Calculated properties

CoGeSc2Si(001) surface in C2/m (8.3-Å-thick slab) was studied in r2SCAN, where its E_surf equals 1.31 J/m².

A (001) film of Fe2Pd6Ag (about 8 Å thick (on the ordered crystal's own axes), with Mn for the outermost Fe) was studied in r2SCAN, where its net magnetic moment μ equals 1.14 μB/atom.

Hg2S4SeZn3(010) surface in Cm (7.9-Å-thick slab) was studied in vdW-DF-cx (remark: doubtful: it includes the strain energy of another functional's geometry), where its E_surf equals 0.56 J/m².

A thin film exposing the (110) face of AuMgPdZn (with a thickness of about 13 Å) was studied in HSE06, where its workfunction equals 4.29 eV.

In experiments on bulk YbVO4 (I41/amd), the band gap is 3.79 eV (optical absorption). A (100) slab of YbVO4 (ytterbium orthovanadate) in I41/amd (10.5-Å-thick slab) was studied in SOGGA (remark: 4f levels left out), where its calculated band gap equals 2.65 eV.

Experiment gives Ga2O3 (C2/m) a band gap of 4.9 eV (bulk). Within GW (G0W0 from r²SCAN), β-gallium(III) oxide is found to have a calculated largest gap near E_F of 4.566 eV and a calculated gap between the highest occupied and lowest unoccupied levels of 4.566 eV.

IrO4Ru in Cmmm was studied in PBEsol+DMFT, where its maximum dynamically screened moment of a d shell in the paramagnetic state equals 0.361 Bohr magnetons and its max. instantaneous d moment equals 1.500 Bohr magnetons.

Within HISS, AlMoNiTa(110) surface in F-43m (6.5-Å-thick slab) is found to have a DOS within ~0.2 eV of E_F of 0.413 states/eV per atom.